Computed values

ordered Ba₀.₅Ca₀.₅F₂ (No. 166) (biaxially strained by -0.75% in the (112̄0) plane) was studied in PBE (remark: doubtful), where its harmonic average of the effective mass of holes over crystal directions equals 3.593 m_0.
potassium calcium trifluoride (No. 221) was studied in LDA, where its volume per atom equals 16.2 Å3/atom.
ZrSnS3Se (P3m1) (-0.75% uniaxial strain along [1-100]) was studied in PBE+D3(BJ) (remark: doubtful), where its electron effective mass m* equals 0.43 m_0.
Within PBEsol, Mg₄VN₄ (No. 215) (biaxially strained by -2.4% in the (001) plane) is found to have a N(E) within ~0.2 eV of EF of 0.312 states/eV per atom, a spin polarization near the Fermi level of 98.52 %, a largest local spin magnetic moment μ_spin of 0.944 μ_B, a ΔE vs. the undeformed cell of 12.80 meV/atom and a mean in-plane normal stress in the tension-positive convention of -7.182 GPa.
Within PBE+U, GeZrO4 (P-4m2) (remark: without LO-TO splitting) is found to have a maximum zone-center phonon frequency (no LO-TO splitting) of 675 cm^-1. Experiment gives GeZrO4 (I41/a) a highest zone-centre phonon of 802 cm⁻¹ (powder, Raman spectroscopy).
Within PBE, Si6GeC5 (P31m) is found to have an electron effective mass m* of 0.32 m_0.
AgSbHf2O6 (R3) (on the lattice of AgSbTi2O6) was studied in PBE, where its calculated energy gap equals 2.73 eV.
Within r2SCAN, NiCuIn (No. 156) (10 GPa) is found to have a N(E) within ~0.4 eV of EF of 0.451 states/eV per atom.
Within PBE, Sb₂RuFeO₆ (No. 25) (remark: doubtful) is found to have a calculated energy gap of 0.00 eV.
ordered Si₀.₅Ge₀.₅ (No. 51) (uniaxial strain ε = +2.4% along [001]) was studied in PET-MAD-S 1.6 (machine-learned potential), where its volume per atom equals 21.6 Å3/atom.
CrNb₂CN₂ (No. 71) (biaxially strained by +3.6% in the (001) plane) was studied in AM05, where its N(E) within ~0.2 eV of EF equals 0.550 states/eV per atom, its spin polarization near the Fermi level equals 16.12 % and its largest local spin magnetic moment μ_spin equals 2.124 μ_B.
Within GFN1-xTB (tight binding), Ga₅BAs₆ (No. 156) (biaxially strained by +3% in the (101̄0) plane) is found to have a volume per atom of 23.0 Å3/atom.